When PdPt3Zn4 (P4/mmm, No. 123) is calculated with LDA, the V/N is 13.6 Å^3/atom.
When Ni4MnGe3 (Im-3m, No. 229) is calculated with HSE (remark: not the ground state), the theoretical band gap E_g is 0.00 eV.
We ran GGA-PBEsol on strontium peroxide (Cmcm, No. 63) (biaxially strained by -1% in the (001) plane) and found that its strain energy per atom is 1.521 meV atom⁻¹ and its avg. in-plane stress (+ = tension) is -1.475 GPa.
We ran HSE on C40 chromium disilicide (biaxially strained by -1% in the (0001) plane) and found that its theoretical band gap E_g is 1.40 eV. Experimentally, unstrained CrSi2 (C40, P6222) has a band gap of 0.35 eV (single crystal).
We ran mBEEF on SrMgAl4 (P6/mmm) (-2% uniaxial strain along [11-20]) (remark: doubtful: the k-mesh, or the interpolation on it, may be too coarse) and found that its strain energy per atom is 1.491 meV atom⁻¹ and its uniaxial stress σ (positive in tension) is -1.691 GPa.
We ran r²SCAN on 8H-silicon carbide (P63mc, No. 186) (at 5 GPa) and found that its min. optical phonon freq. at Γ (imag. as negative) is 115.7 cm-1, its average lattice thermal conductivity at 300 K is 393.7 W/m-K, its lattice thermal conductivity perpendicular to the c axis at 300 K is 443.9 W/m-K, its κ_L along the c axis at 300 K is 293.2 W/m-K and its mean κ_lat of the monoisotopic crystal at T = 300 K is 451.8 W/m-K. Experiment gives SiC (4H, P63mc) at ambient pressure a thermal conductivity of 345 W/(m K) (single crystal, along c, 300 K, semi-insulating). Experiment gives SiC (6H, P63mc) at ambient pressure a thermal conductivity of 4.9 W/(cm K) (in the basal plane, 298 K). Experiment gives SiC (phase not stated) at ambient pressure a thermal conductivity of 5 W/(cm K) (approximate value).
When MgLi2SnTe4 (I-4, No. 82) (at 2 GPa) is calculated with r²SCAN, the theoretical min. direct gap is 1.813 eV.
When RbNa5P2 (P3m1) is calculated with GGA-PBEsol, the arithmetic mean of the Voigt and Reuss shear moduli is 10.44 GPa, the VRH-averaged elastic modulus E is 26.16 GPa, the second-order elastic constant C11 is 44.25 GPa, the second-order elastic constant C12 is 18.02 GPa, the second-order elastic constant C13 is 9.24 GPa and the second-order elastic constant C33 is 17.76 GPa.
We ran r2SCAN+D3(BJ)-ATM on Cs2Rb4OTe2 (C2/m, No. 12) and found that its V/N is 38.3 Å^3/atom.
We ran AM05 on C54-titanium disilicide and found that its V/N is 13.7 Å^3/atom. When TiSi2 (Fddd) is measured, the volume is 14.14 Å³/atom (diffraction).
We ran GW (G₀W₀@HSE06) on ordered In0.5Ga0.5Se (Cc, No. 9) and found that its theoretical band gap E_g is 1.69 eV.
We ran MS1 on CuO (P42/mmc) and found that its theoretical band gap E_g is 0.00 eV.
When Tl2CaGeS4 (I-42m, No. 121) is calculated with PET-MAD-S 1.6 (machine-learned potential) (remark: without LO-TO splitting), the highest optical phonon frequency at Γ is 358 cm-1.
We ran GGA-PBEsol on TiTaCr4 (F-43m, No. 216) (biaxially strained by +1% in the (110) plane) and found that its min. optical phonon freq. at Γ (imag. as negative) is 172.1 cm-1.
When ordered Ta1.5Nb1.5Pt (R32, No. 155) is calculated with HSE (remark: doubtful: the average over energy may be far from the value at the Fermi level itself, and can even change the other way), the density of states within about 0.2 eV of the Fermi energy is 0.777 states/eV per atom.
When ordered Hg0.5Zn0.5S (Pmn21, No. 31) is calculated with optPBE-vdW, the electron band mass is 0.06 m_e.
We ran HSE06+D3 on fluorine (C2/m, No. 12) and found that its min. optical phonon freq. at Γ (imag. as negative) is 51.78 cm-1.
We ran HSE on Na2LaBiTeS3 (Pm, No. 6) (uniaxial strain ∥ [001]: -0.5%) and found that its theoretical band gap E_g is 2.46 eV.
When FeGa2Si (P63/mmc, No. 194) (biaxially strained by -3.6% in the (0001) plane) is calculated with LDA, the V/N is 12.5 Å^3/atom.
We ran OFR2 on Zr2S (P63/mmc) and found that its density of states within about 0.2 eV of the Fermi energy is 0.417 states/eV per atom.
When Rb2PdAsP (P21/m, No. 11) is calculated with GGA-PBEsol, the isotropic aggregate V_S is 1.630 km/s and the Debye temperature Θ_D from the average sound velocity is 176.1 K.
When ordered In0.5Al0.5As0.25Sb0.75 (P-4m2, No. 115) is calculated with LDA (remark: without LO-TO splitting), the highest optical phonon frequency at Γ is 336 cm-1.
When ZrAuIn (P63mc, No. 186) is calculated with HSE12s, the theoretical band gap E_g is 0.00 eV.
When Ga2Al2Te3SSe2 (P1) is calculated with r²SCAN, the V/N is 28.7 Å^3/atom.
When BaMgCu2 (R-3m, No. 166) (using the BaMgAu2 cell parameters) is calculated with LDA, the density of states within about 0.2 eV of the Fermi energy is 0.549 states/eV per atom and the average band velocity magnitude at E_F is 5.260 10⁵ m/s.
When Cd3In (Pm-3m) is calculated with HSE, the theoretical band gap E_g is 0.00 eV.
When Sb3AsO4F4 (P1, No. 1) is calculated with r2SCAN+D3(BJ) (remark: doubtful: it relaxed to a cell whose proportions differ from the given one's by over 8%), the harmonic mean of the directional hole effective masses is 1.559 m_e, the arithmetic mean of the Voigt and Reuss shear moduli is 11.77 GPa, the VRH-averaged elastic modulus E is 27.44 GPa, the highest Γ-point phonon frequency of the simulation cell is 754.6 cm-1 and the Hill-averaged Poisson ratio is 0.166.
When ZnPb2I6 (C2/m) is calculated with mBJ, the harmonic mean of the directional hole effective masses is 0.873 m_e.
We ran GGA-PBEsol on La3ScS6 (P3m1, No. 156) and found that its min. optical phonon freq. at Γ (imag. as negative) is 60.13 cm-1, its average high-frequency dielectric constant is 8.114, its mean long-wavelength refractive index is 2.849 and its n_e − n_o is -0.070.
When CoBi2O6 (P-31m, No. 162) (uniaxial strain ∥ [0001]: +0.8%) is calculated with r²SCAN, the net magnetization is 0.34 μB per atom.
We ran GGA-PBEsol on Heusler TiCo2Sn (Fm-3m, No. 225) and found that its min. optical phonon freq. at Γ (imag. as negative) is 201.4 cm-1.
We ran GGA-PBEsol on Cd2SnS2Te (P3m1) (on the lattice of Pb2SnS2Te) (remark: without LO-TO splitting) and found that its highest optical phonon frequency at Γ is 229 cm-1.